compound  symmetry  system  expt.  method  remark  result
Hf₂SSe₅Zr  Cm  +1% equibiaxial strain in (001)  -  MACE-MPA-0+D3(BJ) (machine-learned potential)  -  E(ε) − E(0) 1.920 meV per atom; ⟨σ_∥⟩ (tension positive) 1.263 GPa
4H-zinc(II) sulfide  -  P = 2.5 GPa  ZnS (F-43m) at ambient pressure: highest zone-centre phonon = 277 cm⁻¹ (Raman scattering at room temperature)  DFT (PBEsol)  without LO-TO splitting  maximum zone-center phonon frequency (no LO-TO splitting) 351 1/cm
BaMoO₄ (barium molybdate(VI))  P2₁/m  -  BaMoO4 (I41/a): static permittivity = 8.6 (polycrystal, microwave dielectric measurement)  DFT (PBEsol)  -  static dielectric constant ε_0 10.5
CuHg₄  I4/mmm  -  -  DFT (LDA)  -  DOS within ~0.2 eV of E_F 0.348 states/eV per atom
GeTiV  P-62m  -  -  MACE-MPA-0 (machine-learned potential)  -  average volume per atom 15.2 Å³/atom
K₂Mg₂O₇Si₂  P-31m  P = 3 GPa  -  DFT (PBEsol)  without LO-TO splitting  maximum zone-center phonon frequency (no LO-TO splitting) 940 1/cm
SrPd2Zn  R-3m  -  -  DFT (PBEsol)  -  bulk modulus K 58 GPa
Cu₂O₂Se₂Sr₂Zn  I4/mmm  -  -  DFT (PBEsol)  -  lowest optical phonon frequency at Γ (imaginary shown as negative) 42.64 1/cm